First-principles data

When Ni2CuSn (Fm-3m) at ambient pressure is measured, the volume is 13.05 Å³/atom (diffraction). Calculations on cubic intermetallic Ni₂CuSn (F-43m) (6 GPa) with PBE yield a mean atomic volume of 13.0 Å³ per atom.